Sr₃Ti₂ZrO₉ [P4/mmm] was studied in rigid-ion Morse (force field), where its Hill shear modulus equals 101.4 GPa, its Young's modulus (Voigt–Reuss–Hill average) equals 254.5 GPa, its elastic modulus C11 equals 313.6 GPa, its elastic modulus C12 equals 96.36 GPa, its elastic modulus C13 equals 105.4 GPa and its elastic modulus C33 equals 312.7 GPa.

In2GaP3 [P3m1] (+1% biaxial strain in the (0001) plane) was studied in GGA-PBEsol, where its lattice constant a equals 4.093 Å, its c equals 9.905 Å, its mass density equals 4.533 g cm⁻³, its ⟨d_NN⟩ equals 2.457 Å, its d_min(P–first shell) equals 2.353 Å and its maximum first-shell bond length around phosphorus equals 2.549 Å.

Within vdW-DF, HfTaNbC₃ [P3m1] (remark: doubtful: it includes the strain energy of another functional's geometry) is found to have a ΔH_f of -0.85 eV per atom.

Within vdW-DF-C09, MnCoAlSi [F4̄3m] is found to have an average electron speed at the Fermi level of 3.082 10⁵ m/s, a Hill shear modulus of 120.4 GPa, a Young's modulus (Voigt–Reuss–Hill average) of 304.4 GPa, an elastic modulus C11 of 351.4 GPa, an elastic modulus C12 of 147.8 GPa and an elastic modulus C44 of 134.6 GPa.

Within GGA-PBE, Sr₂RuPbO₆ [I4/m] is found to have an atomic volume of 14.5 Å^3/atom.

NbP [I4₁md] was studied in SevenNet-0 (machine-learned potential), where its lowest zone-center optical phonon frequency (negative if imaginary) equals 128.4 cm⁻¹.

Within GGA-PBEsol, Sr₆SiN₂S [P4/mmm] is found to have a bulk elastic modulus of 49 GPa.

AlBN₂ [P3m1] (-4.5% equibiaxial strain in (0001)) was studied in GGA-PBEsol, where its strain energy per atom equals 68.15 meV atom⁻¹ and its average in-plane stress (tensile positive) equals -32.15 GPa.

Ruddlesden–Popper Sr₃V₂O₇ (+2% [001] uniaxial strain) was studied in GGA-PBEsol, where its lattice constant a equals 3.779 Å, its c equals 20.59 Å, its mass density equals 5.384 g cm⁻³, its ⟨d_NN⟩ equals 2.087 Å, its d_min(V–first shell) equals 1.889 Å and its maximum first-shell bond length around vanadium equals 2.004 Å. Experiment gives unstrained Sr3V2O7 (I4/mmm) a = 3.839, c = 20.262 Å (single crystal, single-crystal diffraction).

Within GGA-PBE, YbReMnSb2 [P3m1] (at 1 GPa) (remark: 4f moments left out) is found to have a density of states within about 0.2 eV of the Fermi energy of 0.473 states/eV per atom, a spin polarization near the Fermi level of 49.31 % and a largest atomic spin magnetic moment of 2.532 Bohr magnetons.

Within LDA, La₂Tl [P6₃/mmc] (remark: doubtful: it includes the strain energy of another functional's geometry) is found to have a ΔH_f of -0.35 eV per atom.

AgCrSeTe [R3m] (-1.5% equibiaxial strain in (0001)) was studied in optB88-vdW, where its atomic volume equals 27.4 Å^3/atom.

Within SCAN, MnSnNP [P3m1] (+1% [11̄00] uniaxial strain) is found to have a density of states within about 0.2 eV of the Fermi energy of 0.329 states/eV per atom, an average electron speed at the Fermi level of 3.796 10⁵ m/s, a spin polarization near the Fermi level of -1.84 % and a largest atomic spin magnetic moment of 2.990 Bohr magnetons.

Within LDA, SrHfO₃ [Pm3̄m] (in the unit cell of SrTiO₃) is found to have a Poisson's ratio (Voigt–Reuss–Hill average) of 0.313, a v_L (polycrystal) of 7.877 km s⁻¹, a transverse acoustic velocity v_T in polycrystalline form of 4.113 km s⁻¹ and a Debye temperature from elastic constants of 606.6 K. In experiments on unstrained SrHfO3 (orthorhombic perovskite, Pnma), the longitudinal speed of sound is 6118 m/s (ceramic, 298 K, 91% dense, ultrasonic pulse-echo), the transverse speed of sound is 3531 m/s (ceramic, 298 K, 91% dense, ultrasonic pulse-echo) and the Debye temperature is 490 K (ceramic, from elastic constants, 91% dense, ultrasonic pulse-echo).

Mo3NbN4 [Pm-3m] was studied in GGA-PBE (remark: without LO-TO splitting), where its ω_max(Γ) equals 384 cm⁻¹.

CuZn₂As₂O₈ [P1̄] (+2.25% equibiaxial strain in (010)) was studied in HSE, where its largest atomic spin magnetic moment equals 0.741 Bohr magnetons.

Within r²SCAN, ordered GeS₀.₂₅Te₀.₇₅ [Pm] (remark: doubtful) is found to have an electron effective mass m* of 0.22 m_0.

LaAlO₃ [R3̄] was studied in LDA (remark: doubtful), where its electron effective mass m* equals 0.91 m_0.

Within GGA-PBEsol, Ba₂ZrSnO₆ [Fm3̄m] (pressurized to 1.5 GPa) is found to have an atomic volume of 14.2 Å^3/atom.

Within GGA-PBE, LiCu [Pm3̄m] is found to have a mass density of 4.553 g cm⁻³, a ⟨d_NN⟩ of 2.556 Å, a lattice constant a of 2.951 Å and an average Cu-site bond length (8 nearest neighbors) of 2.556 Å.

KInSe₂ [P4̄m2] was studied in GGA-PBEsol (remark: doubtful), where its low-frequency dielectric constant equals 8.1.

Ba₃Sn₂Te₇ [I4/mmm] (pressurized to 0.5 GPa) was studied in GGA-PBEsol, where its (V − V_0)/V_0 equals -1.461 %.

Janus PtSSe [P3m1] (+0.8% equibiaxial strain in (0001)) was studied in PBE+D3(BJ), where its lattice constant a equals 3.707 Å, its c equals 4.649 Å, its mass density equals 9.188 g cm⁻³, its ⟨d_NN⟩ equals 2.457 Å, its d_min(Pt–first shell) equals 2.435 Å and its maximum first-shell bond length around platinum equals 2.501 Å.

Within MACE-MPA-0 (machine-learned potential), Sn₃Hf₃N₈ [Imm2] is found to have a lowest zone-center optical phonon frequency (negative if imaginary) of 41.91 cm⁻¹.